Calculated properties

Experiment gives FeCl2 (hexagonal, R-3m) an ordered moment of 4.4 μB (for Fe, neutron diffraction). Calculations on 1T-FeCl2 (C2/m before relaxation) with PBE yield a DOS within ~0.2 eV of EF of 0.856 states/eV per atom, an average vF of 1.371 10⁵ m/s, a spin polarization around the Fermi energy of -100 % and a largest atomic spin magnetic moment of 3.409 Bohr magnetons.
With PBEsol, we obtain for monoclinic Cu5Ni3 (P2/m, no. 10) (under biaxial strain of +1.5% in the (010) plane) (remark: doubtful) a DOS within ~0.2 eV of EF of 0.879 states/eV per atom.
With LDA, we obtain for PbSi7 (Pm) (on the lattice of GeSi7) a DOS within ~0.2 eV of EF of 0.096 states/eV per atom.
With RPBE, we obtain for monoclinic NiRu2 (C2/m, no. 12) (under biaxial strain of -1.5% in the (001) plane) a DOS within ~0.2 eV of EF of 1.164 states/eV per atom.
Calculations on cubic ordered Mo0.625W0.375 (Im-3m, no. 229) with r2SCAN+rVV10 yield a DOS within ~0.2 eV of EF of 0.502 states/eV per atom.
With PBE, we obtain for monoclinic MoW2Ta (P2/m, no. 10) (+2% strain along [010], no Poisson relaxation) a DOS within ~0.2 eV of EF of 0.387 states/eV per atom, an average vF of 7.347 10⁵ m/s, an E_strain of 8.103 meV atom⁻¹ and a uniaxial stress σ (positive in tension) of 7.976 GPa.
With PBE, we obtain for trigonal WNbCN (P3m1, no. 156) a DOS within ~0.2 eV of EF of 0.258 states/eV per atom, an average vF of 3.819 10⁵ m/s, a direction-averaged Drude plasma frequency of 3.672 eV, an intraband plasma energy for polarisation parallel to the basal plane of 3.820 eV, an intraband plasma frequency ωp (E ∥ c) of 3.357 eV and a ρ × λ (directional average) of 21.29 10⁻¹⁶ Ω m².
Calculations on orthorhombic Ta2NbHf2C5 (Imm2, no. 44) (+0.75% [100]/[001] shear strain) with PBE (remark: doubtful: the k-mesh, or the interpolation on it, may be too coarse) yield a DOS within ~0.2 eV of EF of 0.310 states/eV per atom.
With LDA, we obtain for monoclinic Pt3MgN3F3 (Pm, no. 6) (under biaxial strain of -3% in the (001) plane) a DOS within ~0.2 eV of EF of 0.310 states/eV per atom, an E_strain of 25.27 meV atom⁻¹ and a mean in-plane stress (negative in compression) of -8.793 GPa.
With PBEsol, we obtain for trigonal Si5C3Ge2 (P3m1, no. 156) a DOS within ~0.2 eV of EF of 0.222 states/eV per atom.
When unstrained Co0.75Mn0.25 (alloy, Fm-3m) is measured, the ordered moment is 0.6 μB (for Co, average moment). Calculations on cubic Co3Mn (Pm-3m, no. 221) (keeping the MnZn3 lattice) with PBEsol yield a DOS within ~0.2 eV of EF of 1.702 states/eV per atom, an average vF of 2.162 10⁵ m/s, a spin polarization around the Fermi energy of -59.00 % and a largest atomic spin magnetic moment of 3.283 Bohr magnetons.
With LDA, we obtain for orthorhombic Ni3Pd (Cmmm, no. 65) a DOS within ~0.2 eV of EF of 1.665 states/eV per atom, an average vF of 2.380 10⁵ m/s, a spin polarization around the Fermi energy of -74.56 % and a largest atomic spin magnetic moment of 0.693 Bohr magnetons.